Simulation summary

Within DFT (PBEsol), ilmenite CdO₃Sn ((112̄0)-plane biaxial strain: +4.5%, cell clamped out of plane) (remark: doubtful) is found to have a hole conductivity effective mass (directional harmonic mean) of 2.439 m₀ and a strain energy of 43.80 meV per atom.
AsBGaSb (P3m1) was studied in AM05, where its electronic DOS in a window of about ±0.2 eV centered on the Fermi energy equals 0.416 states/eV per atom and its Fermi velocity averaged over the Fermi surface equals 8.184 10⁵ m/s.
Ni3Sn-type CdMg₃ was studied in DFT (PBE) (remark: doubtful), where its electronic DOS in a window of about ±0.2 eV centered on the Fermi energy equals 0.312 states/eV per atom.
Within DFT (PBEsol), thortveitite-type Lu₂O₇Si₂ (ε_[100] = -1.2%, uniaxial) is found to have a strain energy of 1.310 meV per atom and a stress along the uniaxial loading direction (positive for tension) of -2.620 GPa.
Ag₂Se₄SrZr (Cmm2) was studied in DFT (PBE), where its bulk modulus equals 23 GPa.
Within PET-OMat-S (machine-learned potential), N₃NbRuTi (P3m1) is found to have an atomic volume of 10.2 Å^3/atom.
Within DFT (PBE), RbScTiO4 (I4mm) is found to have a calculated VBM–CBM gap of 2.08 eV.
Within WC, fcc Ni ((001)-plane biaxial strain: +1.5%, cell clamped out of plane) is found to have an electronic DOS in a window of about ±0.2 eV centered on the Fermi energy of 1.756 states/eV per atom, a Fermi velocity averaged over the Fermi surface of 2.739 10⁵ m/s, a spin polarization near E_F of -79.49 % and a maximum spin magnetic moment on a single atom of 0.696 μB. Experiment gives unstrained Ni (fcc, Fm-3m) an ordered moment of 0.6 μB (for Ni, 0 K, neutron diffraction).
minium (O₄Pb₃) was studied in DFT (PBEsol), where its a equals 8.825 Å, its c-axis lattice parameter equals 6.659 Å, its density equals 8.781 g/cm³, its mean nearest-neighbour distance equals 2.189 Å, its smallest first-neighbour distance of oxygen equals 2.148 Å and its maximum first-shell bond length around oxygen equals 2.339 Å. Experimentally, it has a = 8.815, c = 6.565 Å (minium, 298 K, X-ray diffraction) and a density of 9.19 g/cm³.
Ni6CSi2 (P-62m) was studied in DFT (PBEsol), where its atomic volume equals 9.9 Å^3/atom.
Within DFT (LDA), Al₂C₃Si₂Ta₃ (R3m) is found to have an electronic DOS in a window of about ±0.2 eV centered on the Fermi energy of 0.228 states/eV per atom.
Within RPBE, MgO2 (I41/amd) is found to have an E_form of -0.72 eV/atom. Measurements on MgO2 (Pa-3) find a formation enthalpy of -2.15 eV/atom (298 K).
Cd₂GeLi₄PbS₈ (Pm) (0.5 GPa) was studied in DFT (r2SCAN), where its atomic volume equals 22.1 Å^3/atom.
Within DFT (PBE), half-Heusler NiSiTi is found to have an elastic stiffness c44 of 102.3 GPa, a Poisson's ratio (Voigt–Reuss–Hill average) of 0.253, a longitudinal sound velocity v_l (polycrystalline) of 7.364 km/s, a transverse sound velocity v_t of the polycrystalline aggregate of 4.233 km/s and a Debye temperature (elastic) of 574.7 K.
Within DFT (PBEsol), α-GaN (ε_[11̄00] = +1%, uniaxial) (remark: without LO-TO splitting) is found to have a highest phonon wavenumber at q = 0 (without LO–TO splitting) of 674 cm⁻¹. Experiment gives unstrained GaN (P63mc) a highest zone-centre phonon of 692 cm⁻¹ (300 K, inelastic x-ray scattering).
Within PBE+D3(BJ), A-type La₂O₃ ((0001)-plane biaxial strain: -2.4%) is found to have an atomic volume of 15.9 Å^3/atom. In the lab, unstrained La2O3 (Ia-3) shows a volume of 18.62 Å³/atom (diffraction).